InAl$_3$BN$_5$ (space group R3m, no. 160); TASK; directionally averaged hole effective mass (harmonic mean): 0.734 m_e
Au$_6$Si (space group P4/mmm, no. 123); PBEsol (remark: doubtful); electronic density of states near the Fermi level (within about 0.2 eV): 0.329 states/eV per atom
Gd$_2$Co$_2$B$_3$C (space group P1, no. 1), under an applied pressure of 1.5 GPa; r²SCAN; mean atomic volume: 13.2 Å³/atom
Mo3Au2 (space group I4/mmm); HISS+SOC; calculated band gap E$_g$: 0.00 eV
CuAu-ordered copper indium disulfide, +0.8% (001) biaxial strain; PBE0; calculated band gap E$_g$: 1.27 eV [experiment: unstrained CuInS2 (I-42d): band gap = 1.53 eV (bulk)]
NiAs-type ZrTe (space group P63/mmc); PBEsol; electronic density of states near the Fermi level (within about 0.2 eV): 0.352 states/eV per atom; relative energy vs. the I41md polymorph: 40.60 meV/atom
Cd$_3$SnTe$_4$ (space group Pm-3m, no. 221), sheared by +2.25% between the [110] and [001] axes; PBEsol; electronic density of states near the Fermi level (within about 0.2 eV): 0.209 states/eV per atom; strain-induced change in total energy: 0.831 meV/atom; shearing stress: 0.442 GPa
Rh$_2$GaAs (space group Pmc2$_1$, no. 26); HSE12; electronic density of states near the Fermi level (within about 0.2 eV): 0.251 states/eV per atom
NbCu$_3$Al (space group Cmcm, no. 63); HSE12; electronic density of states near the Fermi level (within about 0.2 eV): 0.321 states/eV per atom
Ca$_4$Bi$_4$O$_8$IBr$_3$ (space group Cm, no. 8), -0.5% (010) biaxial strain; HSE06; calculated band gap E$_g$: 4.14 eV
In3AsSb2 (space group Cm), +1.6% uniaxial strain along [010], other dimensions held; SG4; electronic density of states near the Fermi level (within about 0.2 eV): 0.403 states/eV per atom
InGaS$_3$ (space group P6$_1$, no. 169); PBEsol; calculated min. direct gap: 2.062 eV [experiment: band gap = 2.73 eV (imaging spectroscopic ellipsometry)]